Computed values

Within TM, Ni_Ta (site 2 of 2) in 4Hb-TaSe₂ [No. 194] (1 in 12) (remark: doubtful: it includes the strain energy of another functional's geometry) is found to have a substitution energy E_sub of 3.04 eV.
tetragonal Na₂AgCl₃ [No. 139] was studied in TASK, where its effective mass of electrons equals 0.49 m₀.
orthorhombic Ti₄CoNi₃ [No. 38] was studied in DFT-r2SCAN, where its formation energy from the elements equals -0.36 eV/atom.
Within vdW-DF-cx, IrPd2Te6 [P-31m] is found to have a N(E) within ~0.4 eV of EF of 0.428 states/eV per atom.
rhombohedral Pt₆Ga₈Si [No. 148] was studied in DFT-r2SCAN, where its cell parameter a equals 7.298 angstrom, its lattice constant c equals 15.86 angstrom, its volumetric mass density equals 11.96 g/cm3, its mean NN distance equals 2.528 angstrom and its shortest interatomic contact equals 2.512 angstrom.
Within DFT-PBEsol, Al substituting for Ge (10-fold site) in HfTi3Ge2Si6 [C2] (1 in 6) is found to have a substitution energy E_sub of 0.31 eV.
Within DFT-HSE06, NiCuSn6 [R-3] (remark: doubtful) is found to have a N(E) within ~0.2 eV of EF of 0.294 states/eV per atom.
Within r²SCAN+D4, monoclinic LiGaSi₂O₆ [No. 15] is found to have a cell volume per atom of 10.1 A^3/atom. Experiment gives LiGaSi2O6 (C2/c) a volume of 10.12 Å³/atom (303 K, diffraction).
A (0001)-oriented film of Mg₃YCu₃ (about 9 Å thick (on the ordered crystal's own axes), with Zn for the outermost Mg) was studied in DFT-HSE06, where its calculated VBM–CBM gap equals 0.00 eV.
Ge_Si (5-fold site) in orthorhombic La₂Pt₄CuSi₃ [No. 21] (1 in 9) was studied in DFT-r2SCAN, where its substitution energy E_sub equals 0.40 eV.
The (100) surface of La3GeN [P4/mbm] (10.5 Å film) was studied in rev-vdW-DF2, where its N(E) within ~0.2 eV of EF equals 0.870 states/eV per atom.
Neutral V_Al in cubic LiTaCoAl [No. 216] (32-atom cell, from the pure elements) was studied in DFT-PBEsol, where its energy of formation equals 4.74 eV.
Within SevenNet-0 (machine-learned potential), neutral Te_Cd (next to 2 Se and 2 Te) in tetragonal Cd₄ZnSeTe₄ [No. 119] (30-atom cell, from the pure elements) is found to have an energy of formation of 1.55 eV.
Nb4MnFe3 [Im-3m] was studied in DFT-PBEsol, where its cell volume per atom equals 13.9 A^3/atom.
The (100) surface of monoclinic ScBiS₃ [No. 11] (6.1 Å film) was studied in DFT-HSE06, where its calculated smallest direct gap equals 2.530 eV.
orthorhombic Si₃GeC₂ [No. 36] was studied in PET-MAD-S 1.6 (machine-learned potential), where its GH equals 114.0 GPa, its E_Hill equals 272.9 GPa, its highest Γ-point phonon frequency of the simulation cell equals 742.7 cm^-1, its excess enthalpy over a mechanical mixture of P63mc SiC and P63mc SiGe equals 308.0 meV/atom, its ν (Hill average) equals 0.198 and its empirically predicted hardness HV equals 17.21 GPa.
Within DFT-PBEsol, the (110) surface of Pd4Ni5 [I4/mmm] (11.0 Å film) is found to have a surface energy per unit area of 1.91 J/m^2.
The (110) surface of cubic ZrIrNiAl [No. 216] (6.6 Å film) was studied in DFT-r2SCAN, where its E_vac − EF equals 4.09 eV.
A (100)-oriented film of HfO₂ (about 7 Å thick) was studied in rev-vdW-DF2, where its ionisation energy equals 6.17 eV.
Within DFT-r2SCAN, neutral Cu_Ta (14-fold site) in hexagonal Ta₄Cu₃ [No. 191] (28-atom cell) is found to have a N(E) within ~0.4 eV of EF of 0.799 states/eV per atom.
orthorhombic BaNCOI [No. 62] was studied in DD-RSH-CAM, where its calculated widest DOS gap near the Fermi level EF equals 6.948 eV and its calculated HOMO-LUMO energy gap ΔEHL equals 6.948 eV.
The (001) surface of monoclinic CaZnP [No. 12] (12.5 Å film) was studied in DFT-PBEsol, where its surface energy per unit area equals 0.54 J/m^2.
orthorhombic W₂IrRh₅ [No. 38] was studied in rVV10, where its N(E) within ~0.4 eV of EF equals 0.700 states/eV per atom.
Within rVV10, In_Pb (next to 3 Se) in triclinic PbCdSeTe [No. 1] (1 in 9) is found to have a cell parameter a of 4.474 angstrom, a b-axis lattice constant of 9.929 angstrom, a lattice constant c of 10.09 angstrom, a doped-site bond distance d_avg, averaged over the 3 nearest neighbours of 2.806 angstrom and a per-atom volume change ΔV/V0 of -0.777 %.